Calculated properties

At the r2SCAN+D3(BJ) level, Sb substituting for Mo in WMoS4 in P-6m2 (1 in 4) (remark: doubtful) shows a lattice constant c of 12.23 Å.
According to PBE, a (112̄0) slab of CuPt-type In₀.₅Al₀.₅P (8.1 Å film) has a surface energy of 0.66 J/m2.
According to HSE06@PBE, a nanosheet of CdI2-type MgI₂ in P3̄m1, #164 (4 layers) has an electron affinity of 2.41 eV.
According to RPBE, manganese at the copper position (next to 2 Al and 10 Cu) in Cu₅Al₃ in C2/m, #12 (1 in 15) has a density of states within about 0.4 eV of the Fermi level of 0.335 states/eV per atom, a spin polarisation near the Fermi level of -10.30 %, a net spin moment of the cell of 3.707 μB and a largest spin moment on one atom of 3.336 μB.
According to PBE, L12 NbRu₃ has a lattice constant a of 3.892 Å.
At the r2SCAN level, beta-Si₃N₄ shows a volume of 10.4 Å³/atom. When it is measured, the volume is 10.39 Å³/atom (200 K, diffraction).
According to LDA, ordered Ge₀.₁₂₅Si₀.₈₇₅ in R3m, #160 has a calculated widest gap near the Fermi level of 0.427 eV and a calculated gap between filled and empty levels of 0.427 eV.
At the r2SCAN level, a neutral selenium vacancy defect (site 2 of 2) in Pt₃Se₂Te₄ in Cm, #8 (27-atom cell) shows a density of states within about 0.4 eV of the Fermi level of 0.303 states/eV per atom.
At the LDA level, ordered Zn₀.₂₅Cd₀.₇₅S₀.₃₇₅Se₀.₆₂₅ in Cm, #8 shows a volume of 24.3 Å³/atom.
According to PBEsol, oxygen at the fluorine position (site 4 of 4) in GaAl₂F₉ in Cmmm, #65 (1 in 18) has a net spin moment of the cell of 1 μB and a largest spin moment on one atom of 0.718 μB.
At the PBE level, a (112̄0) slab of ordered PbS₀.₅Se₀.₅ in R3̄m, #166 (8.5 Å film) shows an electron affinity of 3.41 eV.
At the revPBE level, HfTi₂N₃ in Immm, #71 shows a density of states within about 0.4 eV of the Fermi level of 0.418 states/eV per atom.
At the r2SCAN level, TaWMoN₃ in P3m1, #156 shows a density of states within about 0.4 eV of the Fermi level of 0.471 states/eV per atom.
At the r2SCAN level, bismuth at the tellurium position (next to 6 Ge) in Ge₂As₂Te₅ in P3̄m1, #164 (1 in 20) (remark: doubtful: it includes the strain energy of another functional's geometry) shows a substitution energy of 1.06 eV.
At the r2SCAN level, a (112̄0) slab of Ca₂N in R3̄m, #166 (5.4 Å film) shows a density of states within about 0.2 eV of the Fermi level of 0.579 states/eV per atom.
According to PET-OMAD-S (machine-learned potential), P substituting for C (next to 4 Ta) in TaSiC2 in P63mc (1 in 24) has a substitution energy of 0.65 eV.
At the r2SCAN+D3(BJ) level, a nanosheet of BiSb₃Se₄Te₂ in Pm, #6 (1 layer) shows a cleavage energy of 0.32 J/m2.
At the PBEsol level, Rb₂AgBiBr₆ in P4/mmm, #123 shows a volume of 35.6 Å³/atom.
According to PET-OMAD-S (machine-learned potential), Sn₂GePb in P3m1, #156 has a volume of 33.2 Å³/atom.
According to r2SCAN, a neutral scandium vacancy defect (site 2 of 2) in YScInN₃ in P3m1, #156 (36-atom cell) (remark: doubtful: the moment doesn't fit the electron count, so bands are partly filled on this k-mesh) has a net spin moment of the cell of 2.419 μB and a largest spin moment on one atom of 0.319 μB.
According to PBEsol, a (0001) slab of hexagonal close-packed Zr (5.2 Å film) has a calculated band gap of 0.00 eV. Experimentally, bulk Zr (hexagonal, P63/mmc) has a band gap of 0 eV (a metal, no gap).
According to HSE06@PBE, the (11-20) surface of Pb3SSe2 in P-3m1 (8.7 Å film) has an ionization potential of 5.19 eV.
At the SevenNet-0 (machine-learned potential) level, a neutral germanium vacancy defect in α-quartz GeO₂ in P3₂21, #154 (27-atom cell, O-rich) shows a formation energy of 6.82 eV.
At the HSE06@PBE level, ordered WSe₁.₅Te₀.₅ in C2/m, #12 shows a calculated band gap of 1.26 eV.